{"formula": "ZrAl2SrO6", "sg": "R32", "xc": "HSE06@PBE", "theoretical band gap [eV]": 5.52}
{"formula": "chalcopyrite SnMgP2", "xc": "HSEsol", "theoretical band gap [eV]": 2.05}
{"formula": "W3NbS2Se6", "sg": "P3m1", "case": "+3.6% biaxial strain in the (0001) plane", "xc": "r²SCAN+rVV10", "theoretical band gap [eV]": 0.00}
{"formula": "zinc-blende gallium(III) antimonide", "sg": "F-43m", "case": "-0.75% biaxial strain in the (110) plane", "xc": "PBE", "theoretical band gap [eV]": 0.00, "experimental value": "unstrained GaSb (sphalerite, F-43m): band gap 0.72 eV (at Γ)"}
{"formula": "Ta3HfC4", "sg": "Pm-3m", "case": "+1% biaxial strain in the (111) plane", "xc": "RPBE", "theoretical band gap [eV]": 0.00}
{"formula": "ordered MoSeTe0.5S0.5", "case": "free-standing 2D crystal, +1.5% biaxial strain in its plane", "xc": "RPBE", "theoretical band gap [eV]": 0.00}
{"formula": "SnTaS2Se2", "case": "free-standing 2D crystal, +0.8% biaxial strain in its plane", "xc": "LDA", "theoretical band gap [eV]": 0.00}
{"formula": "ordered Sn0.125Si0.375Ge0.5", "sg": "P-4m2", "case": "-0.8% uniaxial strain along [001]", "xc": "PBEsol", "theoretical band gap [eV]": 0.16}
{"formula": "titanium monosilicide", "sg": "Cmmm", "case": "-3.6% uniaxial strain along [001], other dimensions held", "xc": "PBEsol", "theoretical band gap [eV]": 0.00, "experimental value": "unstrained TiSi (Pnma): band gap 0 eV (metallic, no gap)"}
{"formula": "Mo2SSe3", "sg": "P-6m2", "case": "+0.75% biaxial strain in the (0001) plane", "xc": "GFN1-xTB (tight binding)", "remark": "doubtful: it relaxed to a cell whose proportions differ from the given one's by over 8%", "theoretical band gap [eV]": 0.24}
{"formula": "LiO4I", "sg": "I4_1/a", "xc": "GW (G0W0@PBE)", "theoretical band gap [eV]": 4.77}
{"formula": "TiO2", "sg": "P6222", "xc": "PBE", "theoretical band gap [eV]": 3.42, "experimental value": "TiO2 (anatase, I41/amd): band gap 3.2 eV (bulk)"}
{"formula": "sphalerite zinc telluride", "case": "+1.5% biaxial strain in the (001) plane", "xc": "GW (G0W0@PBE)", "theoretical band gap [eV]": 2.11, "experimental value": "unstrained ZnTe (F-43m): band gap 2.26 eV (bulk)"}
{"formula": "V3P2Se3", "sg": "P-62m", "xc": "PBEsol", "theoretical band gap [eV]": 0.00}
{"formula": "CuAgB2H8", "sg": "P3m1", "case": "on the lattice of NaAgB2H8", "xc": "r²SCANh", "theoretical band gap [eV]": 3.37}
{"formula": "In3Al2P5", "sg": "R3m", "xc": "PBE", "theoretical band gap [eV]": 1.18, "experimental value": "In3Al2P5 (alloy, P63mc): band gap 2.23 eV (nanostructure, 300 K, photoluminescence)"}
{"formula": "zinc-blende aluminium antimonide", "case": "-1.5% biaxial strain in the (001) plane", "xc": "LDA", "theoretical band gap [eV]": 0.98, "experimental value": "unstrained AlSb (F-43m): band gap 1.58 eV (indirect)"}
{"formula": "cadmium metagermanate", "sg": "R-3", "case": "on the lattice of MnGeO3", "xc": "PBEsol", "theoretical band gap [eV]": 2.16}
{"formula": "PbCl2-type calcium difluoride", "case": "-1% uniaxial strain along [010]", "xc": "PBEsol+D3(BJ)", "theoretical band gap [eV]": 7.60, "experimental value": "unstrained CaF2 (Fm-3m): band gap 12.5 eV"}
{"formula": "NiTiZrSi3", "sg": "Amm2", "xc": "PBE", "theoretical band gap [eV]": 0.00}
{"formula": "wurtzite zinc(II) sulfide", "sg": "P6_3mc", "case": "-0.75% biaxial strain in the (10-10) plane", "xc": "HSE06@PBE", "theoretical band gap [eV]": 3.50, "experimental value": "unstrained ZnS (2H, P63mc): band gap 3.91 eV (2 K, gap at Gamma)"}
{"formula": "TiV2NbO8", "sg": "Cmm2", "case": "+1.5% shear strain between [001] and [100]", "xc": "r²SCAN+rVV10", "theoretical band gap [eV]": 0.00}
{"formula": "gamma-GaSe", "sg": "R3m", "case": "+3% biaxial strain in the (0001) plane", "xc": "PBE+D3(BJ)", "remark": "doubtful: the gap is so narrow that the bands may be crossed or inverted", "theoretical band gap [eV]": 0.13, "experimental value": "unstrained GaSe (R3m): band gap 2.0 eV"}
{"formula": "Hf2CN", "sg": "C2/m", "case": "-3% uniaxial strain along [100], other dimensions held", "xc": "PBEsol", "theoretical band gap [eV]": 0.00}